Measurements on Ti (P63/mmc) find a bulk modulus of 110 GPa (polycrystal, 99.0% Ti, annealed bar). With DFT-LDA, we obtain for Ti [Fm-3m] a bulk modulus K of 122 GPa.
Calculations on CoCu intermetallic [Fd-3m, no. 227] with PET-OMat-S (machine-learned potential) yield a bulk modulus K of 169 GPa.
Experiment gives BeSe (F-43m) a bulk modulus of 92.2 GPa. Calculations on wurtzite BeSe with GFN1-xTB (tight binding) yield a bulk modulus K of 89 GPa.
Calculations on ordered Mg0.2Zn0.8S [R3m, no. 160] with PET-OMat-S (machine-learned potential) yield a bulk modulus K of 66 GPa.
Measurements on CdS (P63mc) find a bulk modulus of 59 GPa. With SevenNet-l3i5+D3(BJ) (machine-learned potential), we obtain for wurtzite CdS [P63mc] a bulk modulus K of 58 GPa.
Experiment gives ZrO2 (P21/c) a bulk modulus of 187 GPa (single crystal, average of single-crystal elastic constants from Brillouin scattering). Calculations on monoclinic ZrO2 [P21/c, no. 14] with SevenNet-l3i5 (machine-learned potential) yield a bulk modulus K of 174 GPa.
Calculations on half-Heusler ScNiBi [F-43m, no. 216] with CHGNet 0.3.0 (machine-learned potential) yield a bulk modulus K of 90 GPa.
Calculations on SrNb2C2 [P2/m] with SevenNet-l3i5 (machine-learned potential) yield a bulk modulus K of 99 GPa.
As measured, unstrained GeTe (rhombohedral, R3m) has a bulk modulus of 38.7 GPa (ceramic, 300 K, derived from ultrasonic sound velocities). Calculations on GeTe [Fm-3m] (on the lattice of MnTe) with DFT (PBE) yield a bulk modulus K of 73 GPa.
With PET-OMat-S (machine-learned potential), we obtain for ilmenite MgSnO3 a bulk modulus K of 139 GPa.
Calculations on In5AlP6 (indium aluminum phosphide) [P3m1, no. 156] with PET-MAD-S 1.6 (machine-learned potential) yield a bulk modulus K of 67 GPa.
With PBE+D3(BJ), we obtain for Ga4TeSeS2 [P3m1, no. 156] a bulk modulus K of 32 GPa.
With PET-OMat-S (machine-learned potential), we obtain for Zr2RhGa [Pmmm] (remark: doubtful: it relaxed to a cell whose proportions differ from the given one's by over 8%) a bulk modulus K of 125 GPa.
In the lab, AlP (F-43m) shows a bulk modulus of 95 GPa. Calculations on cubic AlP with DFT (r2SCAN) yield a bulk modulus K of 91 GPa.
Calculations on In3Ga2AlP6 (indium gallium aluminum phosphide) [C222, no. 21] with PET-OMAD-S (machine-learned potential) yield a bulk modulus K of 72 GPa.
With DFT-LDA, we obtain for Sn3SSeTe [P3m1, no. 156] a bulk modulus K of 60 GPa.
Calculations on Sc2GaAlO6 (scandium gallium aluminum oxide) [Cm, no. 8] with SevenNet-0 (machine-learned potential) yield a bulk modulus K of 155 GPa.
With Stillinger-Weber (force field), we obtain for Cd4SSeTe2 [P-42m, no. 111] a bulk modulus K of 48 GPa.
Calculations on Sc2CS [R3m, no. 160] with PET-MAD-S 1.6 (machine-learned potential) yield a bulk modulus K of 79 GPa.
Calculations on Co4NiSi10 (cobalt nickel silicide) [Immm, no. 71] with PET-OMat-S (machine-learned potential) yield a bulk modulus K of 164 GPa.
With MACE-MPA-0 (machine-learned potential), we obtain for rocksalt ZrO [Fm-3m, no. 225] a bulk modulus K of 280 GPa.
Calculations on Li3Bi intermetallic [P63/mmc, no. 194] with PET-OMAD-S (machine-learned potential) yield a bulk modulus K of 24 GPa.
Calculations on CdHg2Zn3Se6 (cadmium mercury zinc selenide) [Cm, no. 8] with SevenNet-l3i5+D3(BJ) (machine-learned potential) yield a bulk modulus K of 54 GPa.
With PET-OMat-S+D3(BJ) (machine-learned potential), we obtain for Hf2S3Se [P3m1] a bulk modulus K of 42 GPa.